EuBiW2O9 (space group No. 62) | r²SCANh | total magnetic moment per atom 0.46 μB per atom
perovskite potassium cobalt trifluoride | DFT (LDA) (remark: without LO-TO splitting) | maximum zone-center phonon frequency (no LO-TO splitting) 486 1/cm [experimental value: highest zone-centre phonon 423 cm⁻¹ (at room temperature, by infrared reflectivity, on a single crystal)]
half-Heusler DyNiSb, structure relaxed at the r²SCAN level | HLE17 (remark: 4f levels left out) | theoretical smallest direct band-gap energy Eg,dir 1.07 eV
spinel CdCr2Se4 (space group Fd-3m) | PBE+D3 (remark: D3 may have made this false) | P-wave velocity 4.30 km/s | transverse elastic wave velocity 2.04 km/s | θ_Debye 242 K [experimental value: Debye temperature 360 K (spinel, 90 K)]
Ba2V2Te2O11 (space group P21/m), on the r2SCAN structure | PBEsol-1/2 | theoretical electronic band gap 3.63 eV
Ag5IO6 (space group R-3c) | HSEsol | theoretical electronic band gap 1.11 eV [experimental value: band gap 1.4 eV (optical)]
barite-type strontium sulfate | BLYP | atomic volume 13.9 A^3/atom [experimental value: volume 12.78 Å³/atom (diffraction)]
chromium trifluoride (CrF3) (space group No. 167) | B3LYP | lattice parameter a 5.196 angstrom | lattice parameter c 13.253 angstrom [experimental value: a = 4.986, c = 13.214 Å (time-of-flight neutron powder diffraction)]